Simulation summary

HfAgCu (space group P4/nmm) was studied in HSE06, where its enthalpy of formation equals 0.0 eV/atom. chalcopyrite cadmium germanium diarsenide (+1.5% [110] uniaxial strain) was studied in r²SCAN (remark: without LO-TO splitting), where its ω_max(Γ) equals 261 cm-1. Experiment gives unstrained CdGeAs2 (I-42d) a highest zone-centre phonon of 273.7 cm⁻¹ (room-temperature micro-Raman). Within HSE06, Sr2YAgSe4 (space group No. 10) is found to have a computed direct band gap of 2.171 eV. Within SevenNet-l3i5 (machine-learned potential), YRh2Zn3 (space group No. 191) is found to have a volume per atom of 17 A^3/atom. Within HSE06, Cu2CdSiSe4 (space group No. 121) is found to have a computed direct band gap of 1.535 eV. Within GGA-PBEsol, Sr2AlNbO6 (space group Fm-3m) (+4.5% uniaxial strain along [111], other dimensions held) (remark: without LO-TO splitting) is found to have an ω_max(Γ) of 788 cm-1. Within r²SCAN, Ti6AgSn (space group P-6m2) is found to have an a-axis lattice constant of 5.809 Å, a lattice constant c of 4.775 Å, a crystal density of 6.114 g cm⁻³ and an average nearest-neighbor distance ⟨d_NN⟩ of 2.884 Å. scheelite lutetium vanadate (+1.5% shear deformation between [100] and [001]) was studied in GGA-PBEsol (remark: without LO-TO splitting), where its ω_max(Γ) equals 827 cm-1. Measurements on unstrained LuVO4 (I41/a) find a highest zone-centre phonon of 830 cm⁻¹ (Raman). Al2CS (space group No. 115) was studied in TASK, where its electron band mass equals 0.27 mₑ. SnO (space group Pmn21) was studied in rVV10 (remark: without LO-TO splitting), where its ω_max(Γ) equals 464 cm-1. Within GGA-PBEsol, ordered Hf0.75Ti0.25C (space group No. 139) is found to have a computed band gap of 0.0 eV. Pb2In2STe4 (space group No. 160) was studied in TASK, where its mean density of states in a window of roughly ±0.2 eV centred on E_F equals 0.194 states/eV per atom.